DFT results

With DFT-HSE06, we obtain for MgLu2HfO6 (space group R-3) a computed direct gap E$_g$,dir of 6.038 eV and a reciprocal of the direction-averaged inverse hole effective mass of 3.196 m₀. Calculations on Fe$_5$Ru (space group Cmmm) with PBEsol+DMFT yield a largest local d moment surviving at long times in the paramagnet of 2.145 Bohr magnetons and an instantaneous d-shell moment (maximum over sites) of 2.543 Bohr magnetons. With rMGGAC, we obtain for Ca$_3$BeN$_2$O (space group P4/mmm) a reciprocal of the direction-averaged inverse hole effective mass of 0.743 m₀. Calculations on cinnabar (HgS) (space group P3221) with PET-OMAD-S+D3(BJ) (machine-learned potential) yield a cell volume per atom of 21.5 A^3/atom. In the lab, it shows a volume of 23.55 Å³/atom (diffraction). Calculations on BaSr$_3$Ca$_4$Sn$_4$ (space group Pm) with DFT-HSE06 yield a cell volume per atom of 36.1 A^3/atom. Calculations on AuIn$_5$S$_4$Se$_4$ (space group P-42m) with PET-OMat-S (machine-learned potential) yield a bulk elastic modulus of 26 GPa. Calculations on Cu2CdGeS2Se2 (space group C2) with optB88-vdW (remark: doubtful: it includes the strain energy of another functional's geometry) yield a formation energy per atom of -0.42 eV atom⁻¹. With PET-MAD-S 1.6 (machine-learned potential), we obtain for GaNbO4 (space group C2/m) a cell volume per atom of 12.5 A^3/atom. In the lab, GaNbO4 (C2) shows a volume of 12.59 Å³/atom (diffraction). With PET-MAD-S 1.6 (machine-learned potential), we obtain for Ga$_5$SbAs$_4$ (space group I-4m2) a cell volume per atom of 24.0 A^3/atom. With rev-vdW-DF2, we obtain for Mo$_6$RuAlC$_4$ (space group P-6m2) (fixed Ti$_6$RuAlC$_4$ cell) a density of electronic states g(E) within roughly 0.4 eV on either side of the Fermi level of 0.677 states/eV per atom. With PET-OMat-S (machine-learned potential), we obtain for ScAgSiSn (space group Pmmm) (remark: without LO-TO splitting) a maximum zone-center phonon frequency (no LO-TO splitting) of 247 cm^-1. Calculations on Cs$_2$ZnPo$_2$ (space group P-1) with DFT-PBEsol yield a cell volume per atom of 48.7 A^3/atom.